Simulation summary

| Crystal | Space group | System | expt. | Method | Remark | Volume [Å³/atom] |
|---|---|---|---|---|---|---|
| Ti₂CuRuNi₂Al₂ | #99 | 2:2 superlattice | - | PET-OMat-S (machine-learned potential) | - | 13.5 |
| SbAsFeGaO6 | R3 | 1 + 1 superlattice | - | MACE-MPA-0 (machine-learned potential) | not the ground state | 13.7 |
| PdIrCo₄Pt₂ | #10 | 1:1 superlattice | - | DFT-PBEsol | - | 12.8 |
| AlGaP₂ | #156 | 3:3 superlattice | - | DFT-PBE | - | 20.9 |
| FeSeS | #10 | 1:1 superlattice | - | DFT-PBEsol | - | 14.6 |
| CdHgZn₂Se₂Te₂ | #25 | 1:1 superlattice | - | Stillinger-Weber (force field) | - | 28.0 |
| Mg₃Sb₂P₄ | #215 | - | - | DFT-r2SCAN | - | 25.5 |
| In₂Ga₂P₂SbAs | #25 | 2:2 superlattice | - | DFT-PBE | - | 26.6 |
| Re₆GaIr | #123 | 1:1 superlattice | - | DFT-PBEsol | - | 14.5 |
| Sn₄S₄Se₃Te | #156 | - | - | DFT (LDA) | - | 23.7 |
| ZnSnSe₂ | #6 | - | - | SevenNet-l3i5 (machine-learned potential) | - | 27.7 |
| 3R-MoSSe | #160 | - | - | PET-MAD-S 1.6+D3(BJ) (machine-learned potential) | - | 19.1 |
| Ti₂Mo₂CN | #44 | - | - | DFT-r2SCAN | - | 12.6 |
| InAlGaN₃ | #25 | 1:1 superlattice | - | DFT-PBEsol | - | 12.5 |
| GaAlAs₂ | #160 | - | - | DFT-PBE | - | 23.6 |
| Cr3Si-type Mo₃Si | - | - | volume 14.58 Å³/atom (diffraction) | PET-OMat-S (machine-learned potential) | - | 14.7 |
| SnSiO₄ | #113 | - | - | DFT-PBEsol | - | 9.9 |
| MnFeW₂Si₄ | #25 | 1:1 superlattice | - | MACE-MPA-0 (machine-learned potential) | - | 13.1 |
| CeLaTa₂SeS | #99 | 1:1 superlattice | - | SevenNet-l3i5 (machine-learned potential) | - | 25.2 |
| B1 ZrN | - | - | volume 11.99 Å³/atom (diffraction) | SevenNet-l3i5 (machine-learned potential) | - | 12.3 |
| Li₂Ag₄SnGe | #123 | 1:1 superlattice | - | DFT-PBEsol | - | 16.6 |
| Pb₂Sn₂Se₂TeS | #123 | 1:1 superlattice | - | DFT (LDA) | - | 27.1 |
| Al₂AsPS₄Se₄ | #3 | 1:1 superlattice | - | PBE+D3(BJ) | - | 25.3 |
| zinc blende AlP | - | - | - | DFT-PBEsol | - | 20.5 |